Computed values

ZrTaN2 (P-3m1) was studied in PET-OMat-S (machine-learned potential), where its C44 equals 149.3 GPa, its ν (Hill average) equals 0.282, its isotropic aggregate VP equals 6.418 km/s, its transverse sound velocity vt of the polycrystalline aggregate equals 3.535 km/s and its Debye temperature ΘD from the average sound velocity equals 515.7 K.
Within DFT (PBEsol), Ba2CoMoO6 (Fm-3m) (at 5 GPa) is found to have a DOS near EF (about ±0.2 eV) of 0.419 states/eV per atom, a spin polarization near the Fermi level of -96.54 % and a maximum spin magnetic moment on a single atom of 2.587 μB. In the lab, Ba2CoMoO6 (Fm-3m) at ambient pressure shows an ordered moment of 2 μB (for Co, 4 K, neutron diffraction).
Within DFT (PBE), BaPbSn2O6 (P4/mmm) (-3% uniaxial strain along [110]) is found to have a cell parameter a of 4.115 Å, a lattice constant c of 8.372 Å, a crystallographic density Dx of 7.949 g/cc, an average distance from each atom to its closest neighbor of 2.224 Å, a shortest Sn–neighbor distance in the first coordination shell of 2.057 Å and a longest Sn bond length in the first coordination shell of 2.117 Å.
Sc3InAlN5 (C2/m) was studied in PET-OMat-S (machine-learned potential), where its atomic volume equals 11 Å3/atom.
Within MEAM (force field), MnFe2Co3 (Cmmm) (remark: without LO-TO splitting) is found to have a highest-frequency Γ mode without LO–TO splitting of 310 cm-1.
orthorhombic Cu2GeSe3 was studied in r2SCAN meta-GGA, where its longest Ge bond length in the first coordination shell equals 2.505 Å.
A sheet of PdPtSe2S2 (uniaxially strained by +2.25% along a shortest lattice vector) was studied in DFT (PBE), where its energy difference ΔE with respect to the unstrained lattice equals 3.930 meV atom⁻¹ and its uniaxial stress as force per unit width (positive for tension) equals 1.152 N/m.
Na3As-type Na3Sb (+1% axial strain in the [1-100] direction) was studied in HSE06@PBE, where its calculated direct band gap equals 1.023 eV. When unstrained Na3Sb (α, P63/mmc) is measured, the band gap is 1.1 eV.